Simulation summary

formula	space group	method	result	measured
Ti2N	No. 129	r2SCAN meta-GGA	formation energy from the elements -1.37 eV/atom	Ti2N (P42/mnm): formation enthalpy = -397.4 kJ/mol (handbook value quoted as experimental)
La3Sc2Ga3O12	No. 230	HSE06 hybrid DFT	theoretical energy band gap 5.02 eV	-
Ge3SbTe6(20-3) slab	No. 11	r2SCAN+rVV10	surface energy per unit area 0.23 J m-2	-
Ni4InSb	No. 187	r2SCAN meta-GGA	calculated density 9.60 g/cm3; E_compound − E_competing phases 105 meV atom⁻¹; cohesion energy 3.99 eV/atom; density of states at the Fermi level 0.63 per eV per atom	-